Computed values

O2PbSn (P4/nmm, #129) (ε_biax = +0.8% in the (001) plane) was studied in LDA, where its calculated VBM–CBM gap equals 0.78 eV. D022 Al3Ta (I4/mmm, #139) (+2% strain applied along the [001] axis) was studied in LDA, where its calculated VBM–CBM gap equals 0.00 eV. Experiment gives unstrained Al3Ta (I4/mmm) a band gap of 0 eV (metallic, no gap). Within PBE+D3, AlGaInSb3 (Cm, #8) (remark: without LO-TO splitting) is found to have a highest phonon wavenumber at q = 0 (without LO–TO splitting) of 305 cm⁻¹. Sr2HfRuO6 (P4/mmm) (-1.6% biaxial strain in the (100) plane) was studied in SevenNet-0 (machine-learned potential), where its E(ε) − E(0) equals 5.567 meV atom⁻¹ and its average in-plane stress (tensile positive) equals -4.221 GPa. Within GGA-PBE, Al2FeLa3O9 (P-3m1, #164) ([1-100], [11-20] shear strain component = +1.8%) (remark: doubtful) is found to have a magnetic moment per atom of 0.33 μB/atom. Al2AsIn2N3 (Cm, #8) (-1.2% strain applied along the [010] axis) was studied in GGA-PBEsol, where its a equals 11.30 Å, its lattice parameter b equals 3.478 Å, its lattice parameter c equals 6.254 Å, its ρ equals 5.464 g/cm^3, its mean nearest-neighbour distance equals 2.026 Å and its minimum first-shell distance around Al equals 1.872 Å. CaHf2O6Sr (I-42m, #121) was studied in optB86b-vdW, where its harmonic average of the effective mass of holes over crystal directions equals 1.029 m_0. Within AM05, rock-salt SnSb (Fm-3m) is found to have an electronic DOS in a window of about ±0.2 eV centered on the Fermi energy of 0.428 states/eV per atom, a mean carrier speed at the Fermi energy of 13.85 10⁵ m/s, a modulus of rigidity (Hill average) of 29.57 GPa, a Hill Young's modulus EH of 76.10 GPa, an elastic stiffness c11 of 143.1 GPa and an elastic stiffness c12 of 17.73 GPa. Within PBE+D3(BJ), In3P2Sb (Imm2, #44) is found to have an average volume per atom of 28.7 A^3/atom. Within HSE06@PBE, rutile GeO2 (P42/mnm) is found to have a calculated min. direct gap of 2.955 eV. Experiment gives it a band gap of 4.68 eV (rutile). Within GGA-PBE, AlGeSc3 (Pm-3m, #221) is found to have a ΔHf of -0.14 eV per atom. Within RPBE, fcc Y is found to have an electronic DOS in a window of about ±0.2 eV centered on the Fermi energy of 1.456 states/eV per atom and a mean carrier speed at the Fermi energy of 3.746 10⁵ m/s. Within rigid-ion Morse (force field), Ge3O8Si (P2, #3) (+3% strain applied along the [100] axis) is found to have an E(ε) − E(0) of 9.467 meV atom⁻¹ and a uniaxial stress (tension positive) of 11.06 GPa. N2ScY (P3m1, #156) was studied in MACE-MPA-0 (machine-learned potential) (remark: doubtful), where its bulk elastic modulus equals 134 GPa. Within GGA-PBEsol, Co3GeSi2 (Cmmm, #65) (+2% (010) biaxial strain, out-of-plane dimension fixed) is found to have a magnetic moment per atom of 0.30 μB/atom. zinc-blende CdS (F-43m) (-0.75% biaxial strain in the (110) plane) was studied in GGA-PBEsol, where its ρ equals 4.871 g/cm^3, its mean nearest-neighbour distance equals 2.519 Å, its minimum first-shell distance around Cd equals 2.519 Å, its largest Cd–ligand distance in the first coordination shell equals 2.521 Å and its strain along the (110) plane normal equals 0.782 %. In the lab, unstrained CdS (cubic, F-43m) shows a density of 4.82 g/cm³. Within TPSS, natrite (CNa2O3) (ε_biax = +1% in the (010) plane) is found to have a calculated min. direct gap of 4.614 eV. Within GGA-PBEsol, hexagonal AlO3Y is found to have a total-energy difference E − E_Pm-3m of -21.52 meV atom⁻¹. AgBa2Sb (Fm-3m, #225) (ε_biax = -0.5% in the (110) plane) was studied in MACE-MPA-0 (machine-learned potential), where its minimum optical phonon frequency ω_min at the Γ point (imaginary modes negative) equals 57.64 cm⁻¹. Within HSE, Mn2STe (P-6m2, #187) is found to have a magnetic moment per atom of 0.00 μB/atom. An atomically thin sheet of FeO4Rh was studied in GGA-PBEsol, where its WF equals 7.04 eV. Within LDA, La3O6Sc (P3m1, #156) is found to have a ρ of 6.452 g/cm^3, a mean nearest-neighbour distance of 2.278 Å, an a of 3.787 Å, a lattice parameter c of 11.55 Å and a mean distance between the scandium site and the 4 closest atoms of 2.150 Å. Within LDA, PbSn (P2/c, #13) is found to have a ΔHf of 0.05 eV per atom. Within optB86b-vdW, Os2ReSi2Y (Cmmm, #65) (under 4.5 GPa) is found to have an average volume per atom of 16.1 A^3/atom. AsNbP (Cm, #8) was studied in GGA-PBEsol, where its electronic DOS in a window of about ±0.4 eV centered on the Fermi energy equals 0.154 states/eV per atom. Within GGA-PBEsol, CdHgAsBr (R3m) (-2.4% uniaxial strain along [0001]) is found to have an a of 4.485 Å, a lattice parameter c of 20.95 Å, a ρ of 6.387 g/cm^3, a mean nearest-neighbour distance of 2.624 Å, a minimum first-shell distance around Cd of 2.597 Å and a largest Cd–ligand distance in the first coordination shell of 2.597 Å. Within LDA, Mg2Ni (I4/mcm, #140) is found to have a ΔHf of -0.17 eV per atom. When Mg2Ni (P6222) is measured, the formation enthalpy is -36.3 kJ/mol (calorimetry). Ag2PbSnSe4 (I-4) (+2.25% shear strain between [110] and [001]) was studied in GGA-PBE (remark: doubtful), where its harmonic average of the effective mass of holes over crystal directions equals 0.737 m_0. AlN4Sc2Y (I4/mmm, #139) was studied in GGA-PBE, where its effective mass of electrons equals 0.26 m_0. Within GGA-PBEsol, Ge3Sb4 (Fd-3m, #227) is found to have a calculated VBM–CBM gap of 0.00 eV. Within PET-OMat-S (machine-learned potential), Ba2FeO6Ta (P4/mmm, #123) is found to have a minimum optical phonon frequency ω_min at the Γ point (imaginary modes negative) of 59.04 cm⁻¹. Within rev-vdW-DF2, GeSeSnTe (Pm, #6) ([100], [010] shear strain component = +1.8%) (remark: doubtful) is found to have an effective mass of electrons of 0.23 m_0.